DFT results

## CO2 (Pbcn, no. 60), pressurized to 0.5 GPa
HSE06+BSE results
electron–hole binding energy of the lowest direct excitonic state: 4.407 eV
n(589 nm) with excitonic effects: 1.517
observed: CO2 (solid, Pa-3) at ambient pressure: refractive index 1.41 (at 589 nm)

## K2NiF4-type Ba2ZrO4, +1% strain applied along the [001] axis
HSE06+BSE results
remark: doubtful: the reference from which the result counts may be unsound
electron–hole binding energy of the lowest direct excitonic state: 0.443 eV

## MgTa2O6 (P42/mnm), -1.5% biaxial strain in the (001) plane
HSE06+BSE results
electron–hole binding energy of the lowest direct excitonic state: 0.467 eV
n(589 nm) with excitonic effects: 2.321
observed: unstrained MgTa2O6 (P42/mnm): refractive index 2.07 (in the basal plane, direct focusing in a polarizing microscope)

## TlSbF6 (R-3m, no. 166), initialized in the C2/m phase
HSE06+BSE results
electron–hole binding energy of the lowest direct excitonic state: 2.789 eV
energy of the lowest optically active exciton: 4.044 eV
n(589 nm) with excitonic effects: 1.713

## GeP2O6F2 (P-3, no. 147)
HSE06+BSE results
electron–hole binding energy of the lowest direct excitonic state: 1.609 eV
energy of the lowest optically active exciton: 6.186 eV
n(589 nm) with excitonic effects: 1.654

## BiNS2F6 (Cmmm, no. 65), +1.5% shear deformation between [100] and [010]
G0W0+BSE results
electron–hole binding energy of the lowest direct excitonic state: 3.055 eV
energy of the lowest optically active exciton: 4.537 eV

## BN (R3m)
HSE06+BSE results
electron–hole binding energy of the lowest direct excitonic state: 0.517 eV
n(589 nm) with excitonic effects: 2.086
observed: BN (hBN, P63/mmc): exciton binding energy 0.149 eV (single crystal, optical absorption and cathodoluminescence); BN (phase not stated): refractive index 2.117 (at 589 nm, cation coordination 4, mean if anisotropic)

## Na3InCl6 (R3, no. 146), pressurized to 4 GPa
HSE06+BSE results
electron–hole binding energy of the lowest direct excitonic state: 1.338 eV
energy of the lowest optically active exciton: 4.355 eV
n(589 nm) with excitonic effects: 1.872

## TaVP2O10 (P4mm, no. 99), pressurized to 4 GPa
HSE06+BSE results
electron–hole binding energy of the lowest direct excitonic state: 0.994 eV
energy of the lowest optically active exciton: 2.616 eV

## SrN6 (P21/m), +0.5% uniaxial strain along [100]
HSE06+BSE results
electron–hole binding energy of the lowest direct excitonic state: 2.508 eV
reflectance at 589 nm: 8.453 %
refractive index at 589 nm: 1.820

## C4H12Br4FeP (F-43m), at 2 GPa
G0W0+BSE results
electron–hole binding energy of the lowest direct excitonic state: 1.830 eV
energy of the lowest optically active exciton: 2.858 eV
n(589 nm) with excitonic effects: 1.850

## KLiMoO4 (I-4, no. 82), at the lattice parameters of KLiCrO4
HSE06+BSE results
electron–hole binding energy of the lowest direct excitonic state: 3.341 eV
energy of the lowest optically active exciton: 3.230 eV
n(589 nm) with excitonic effects: 1.720

## CSe2 (Pa-3, no. 205)
HSE06+BSE results
electron–hole binding energy of the lowest direct excitonic state: 1.768 eV

## C4H20B4Cl2N2O6 (P-1, no. 2), pressurized to 1 GPa
HSE06+BSE results
electron–hole binding energy of the lowest direct excitonic state: 2.293 eV
energy of the lowest optically active exciton: 3.691 eV
n(589 nm) with excitonic effects: 1.706

## LiYBr4 (P2/m), +2% uniaxial strain along [010]
HSE06+BSE results
electron–hole binding energy of the lowest direct excitonic state: 0.798 eV
n(589 nm) with excitonic effects: 2.022

## SrGaF5 (Immm, no. 71)
HSE06+BSE results
electron–hole binding energy of the lowest direct excitonic state: 2.098 eV
energy of the lowest optically active exciton: 6.415 eV
n(589 nm) with excitonic effects: 1.484